V3In (P6_3/mmc); vdW-DF3-opt2; volume: 15 Å³ per atom
FeNiSi (P63/mmc); HSE (remark: doubtful); elastic constant C11: -111.1 GPa; elastic constant C12: 534.7 GPa; elastic constant C13: 87.07 GPa; elastic constant C33: 338.0 GPa; elastic constant C44: -18.57 GPa
PdCrSe4 (P2/m); rev-vdW-DF2; energy of formation: -0.3 eV per atom
Ba3SiS (Imma); WC (remark: doubtful: it includes the strain energy of another functional's geometry); energy of formation: -0.9 eV per atom
Fe4IrPdSi2 (P-4m2); TM; calculated band gap: 0.0 eV
Au2HfSSe2 (C2/m); GGA-PBEsol (remark: doubtful: the gap is so narrow that the bands may be inverted); mean electron mass: 0.26 electron masses
HfCrRuAl (F-43m); r2SCANh; net moment: 0.8 μB per atom
Mn3Se4 (P63/m), spins ferromagnetic; r²SCAN; lattice constant a: 10.04 Å; lattice constant c: 3.839 Å; density: 4.768 g/cm³; mean distance to the nearest neighbour: 2.591 Å
Cs4Ta3NbO12 (Im-3m); SevenNet-0 (machine-learned potential); energy of formation: -2.4 eV per atom
Mg4Au8Al3Si (Pm-3m); OFR2 (remark: doubtful: it includes the strain energy of another functional's geometry); energy of formation: -0.4 eV per atom
SnSSe (I2_12_12_1); HSE06@PBE; calculated smallest direct gap: 2.462 eV
Cu5Co7 (P3m1); optB86b-vdW (remark: doubtful: it includes the strain energy of another functional's geometry); energy of formation: 0.1 eV per atom
SrPb5Te6 (C2/m); HSE; volume: 35 Å³ per atom
Fe2KSe2 (I4/mmm); GGA-PBEsol; energy of formation: -0.5 eV per atom
Ba2IrO4 (I4/mmm), +0.8% (100) biaxial strain; PET-MAD-S 1.6 (machine-learned potential); volume: 15 Å³ per atom
orthorhombic HgO, -1.6% (010) biaxial strain; r2SCAN+D3(BJ); volume: 16 Å³ per atom [experiment: unstrained HgO (Pnma): volume 16.07 Å³/atom (diffraction)]